DFT results

WMo2C3 in Cm, (010) surface, 7.2 Å film
functional: PBEsol
γ_surf: 3.89 J/m^2

CaO in I4/mmm, neutral H interstitial, under +3% of biaxial strain in the (001) plane, 32-atom cell, O-rich
functional: PBE
formation enthalpy: 2.70 eV

ZrSSe in R3m, ultrathin sheet, 3 layers
functional: PBE+D2
remark: doubtful
electron affinity: 5.87 eV

TiCrC2 in R-3m, neutral Ti vacancy (V_Ti), 28-atom cell
functional: PBEsol
average displacement of first-nearest-neighbor atoms away from the defect site: -0.023 Å
largest displacement of a host atom: 0.176 Å

Li2Zn in R3m, (11-20) surface, 5.7 Å film
functional: PBE+D4
work function φ: 2.89 eV

zinc-blende InAs, neutral As self-interstitial (As_i), 32-atom cell
functional: HSE03
remark: doubtful: the moment doesn't fit the electron count, so bands are partly filled on this k-mesh
computed energy gap between occupied and unoccupied states: 0.000 eV
total magnetization of the cell: 0.789 Bohr magnetons
maximum local spin moment: 0.128 Bohr magnetons

PtPdGeSi in Pmn21
functional: PBE
remark: doubtful: it includes the strain energy of another functional's geometry
formation energy from the elements: -0.52 eV per atom

hexagonal GaS
functional: r²SCAN+D3(BJ)
computed band gap: 1.83 eV
observed: band gap = 2.59 eV (beta polytype, hexagonal, 77 K)

3R-WS2 in R3m, ultrathin sheet, 1 layer
functional: PBE+D3(BJ)
formation energy from the elements: -0.85 eV per atom

ScAuGe in P63mc, neutral antisite Au on the Sc sublattice (Au_Sc), 36-atom cell, from the pure elements
functional: r2SCAN
formation enthalpy: 3.20 eV

WSSe in Cm, ultrathin sheet, 1 layer
functional: optB88-vdW
electron affinity: 3.81 eV

RhNiAl2 in P4/mmm, (110) surface, 6.2 Å film
functional: MACE-MPA-0 (machine-learned potential)
γ_surf: 1.63 J/m^2

TiTaC in P3m1, (11-20) facet, 6.1 Å film
functional: optB88-vdW
work function φ: 3.59 eV

MoP2 in Cmc21, (010) surface, 11.2 Å film
functional: revPBE
remark: doubtful: it includes the strain energy of another functional's geometry
γ_surf: 1.11 J/m^2

trirutile MgTa2O6, (001) facet, 9.2 Å film
functional: PBE0@PBE
electron affinity: 3.93 eV

AgCuAl2 in P2/m, neutral Ag vacancy (V_Ag), 32-atom cell, from the pure elements
functional: r2SCAN
formation enthalpy: 0.60 eV